First-principles data

orthorhombic I was studied in rev-vdW-DF2, where its lattice constant a equals 7.336 angstrom, its cell parameter along the b axis equals 4.524 angstrom and its unit cell dimension c equals 9.689 angstrom. When it is measured, a = 4.79 Å (oC8, on the paper's own axes). Within AM05, chalcopyrite InLiTe$_2$ [I$\bar{4}$2d, #122] is found to have a lattice constant a of 6.517 angstrom and a unit cell dimension c of 12.640 angstrom. Experimentally, it has a = 6.418, c = 12.498 Å (chalcopyrite). delafossite CrO$_2$Pd was studied in PBE+D3, where its lattice constant a equals 2.891 angstrom and its unit cell dimension c equals 18.309 angstrom. As measured, CrO2Pd (R-3m) has a = 2.923, c = 18.093 Å (delafossite, 300 K, hexagonal setting, synchrotron X-ray powder diffraction). AsBrHg$_3$S$_4$ [P6$_3$mc, #186] was studied in SCAN, where its lattice constant a equals 7.466 angstrom and its unit cell dimension c equals 9.574 angstrom. Experimentally, it has a = 7.43, c = 9.364 Å (hexagonal). B2 TiNi [Pm-3m] was studied in RPBE, where its lattice constant a equals 3.038 angstrom. As measured, TiNi (Pm-3m) has a = 3.007 Å (B2). Within r²SCAN+rVV10, La$_2$O$_6$S [C2/c, #15] is found to have a lattice constant a of 14.352 angstrom, a cell parameter along the b axis of 4.270 angstrom, a unit cell dimension c of 8.349 angstrom and an interaxial angle β of 107.02 °. In the lab, it shows a = 14.362, b = 4.288, c = 8.391 Å (single crystal, single-crystal diffraction, on the paper's own axes). zinc-blende CdS [F$\bar{4}$3m, #216] was studied in r²SCAN, where its lattice constant a equals 5.878 angstrom. Measurements on it find a = 5.82 Å (zincblende, 300 K). BaGa$_2$Ge$_2$O$_8$ [P2$_1$/c, #14] was studied in PBE+D3, where its lattice constant a equals 8.847 angstrom, its cell parameter along the b axis equals 10.006 angstrom, its unit cell dimension c equals 9.362 angstrom and its interaxial angle β equals 90.34 °. Within r²SCANh, La5Ge3 [P63/mcm] is found to have a lattice constant a of 9.030 angstrom and a unit cell dimension c of 6.958 angstrom. Measurements on it find a = 8.958, c = 6.795 Å (Mn5Si3 type, x-ray diffraction). ordered In$_{0.5}$Al$_{0.5}$P [I$\bar{4}$2d, #122] was studied in revPBE, where its lattice constant a equals 5.764 angstrom and its unit cell dimension c equals 11.471 angstrom. Within PBE, BaGa$_2$O$_8$Si$_2$ [C2/c, #15] is found to have a lattice constant a of 13.646 angstrom, a cell parameter along the b axis of 13.397 angstrom, a unit cell dimension c of 8.833 angstrom and an interaxial angle β of 100.74 °. Ag7AsS6 [P213] was studied in HSE06, where its lattice constant a equals 10.512 angstrom. When Ag7AsS6 (P213) is measured, a = 10.475 Å (diffraction). CdCl2-type Cl$_2$Co was studied in PBE, where its lattice constant a equals 3.554 angstrom and its unit cell dimension c equals 19.955 angstrom. Experiment gives Cl2Co (R-3m) a = 3.544 Å (CdCl2 type). Na$_2$O [Fm$\bar{3}$m, #225] was studied in HSE06+D3, where its lattice constant a equals 5.376 angstrom. As measured, it has a = 5.56 Å (cF12). CaN$_2$Zn$_2$ [P$\bar{3}$m1, #164] was studied in SCAN, where its lattice constant a equals 3.435 angstrom and its unit cell dimension c equals 5.958 angstrom. In experiments on it, a = 3.464, c = 6.01 Å (powder X-ray diffraction). M'-O$_4$TaY [P2/c, #13] was studied in PBEsol, where its lattice constant a equals 5.101 angstrom, its cell parameter along the b axis equals 5.426 angstrom, its unit cell dimension c equals 5.286 angstrom and its interaxial angle β equals 96.71 °. As measured, it has a = 5.109, c = 5.296 Å (powder, synchrotron X-ray diffraction, on the paper's own axes). Within MS2, elpasolite AgCl$_6$Cs$_2$In is found to have a lattice constant a of 10.516 angstrom. When AgCl6Cs2In (Fm-3m) is measured, a = 10.481 Å (cubic double perovskite (elpasolite), powder XRD). Within MS2, Ga$_2$GeS$_6$Sn [Fdd2, #43] is found to have a lattice constant a of 7.235 angstrom, a cell parameter along the b axis of 45.155 angstrom and a unit cell dimension c of 11.901 angstrom. When Ga2GeS6Sn (Fdd2) is measured, a = 7.229, b = 45.366, c = 11.607 Å (298 K, diffraction, on the paper's own axes). orthorhombic AsCr was studied in PBEsol, where its lattice constant a equals 5.445 angstrom, its cell parameter along the b axis equals 3.538 angstrom and its unit cell dimension c equals 6.007 angstrom. When it is measured, a = 5.652, b = 3.465, c = 6.209 Å (powder X-ray diffraction, on the paper's own axes). alpha-FeP$_4$ was studied in PBE, where its lattice constant a equals 4.623 angstrom, its cell parameter along the b axis equals 13.698 angstrom and its interaxial angle β equals 101.49 °. Within B3LYP, orthopyroxene GeMnO$_3$ is found to have a lattice constant a of 5.548 angstrom, a cell parameter along the b axis of 19.470 angstrom and a unit cell dimension c of 9.444 angstrom. In experiments on it, a = 5.477, b = 19.267, c = 9.248 Å (diffraction, on the paper's own axes). wolframite-type MgO$_4$W [P2/c, #13] was studied in r²SCAN+D4, where its lattice constant a equals 4.671 angstrom, its cell parameter along the b axis equals 5.669 angstrom, its unit cell dimension c equals 4.912 angstrom and its interaxial angle β equals 90.47 °. Experimentally, it has a = 4.686, b = 5.674, c = 4.927 Å (powder XRD, on the paper's own axes). Within r²SCAN, monoclinic Cl$_3$Cr is found to have a lattice constant a of 6.010 angstrom, a cell parameter along the b axis of 10.407 angstrom, a unit cell dimension c of 6.328 angstrom and an interaxial angle β of 107.74 °. Experiment gives it a = 5.967, b = 10.332, c = 6.131 Å (single crystal, 293 K, single-crystal X-ray diffraction, on the paper's own axes). Dy$_2$O$_3$ [Ia$\bar{3}$, #206] was studied in LDA, where its lattice constant a equals 10.449 angstrom. Experimentally, it has a = 10.63 Å (D5_3 (bixbyite type)).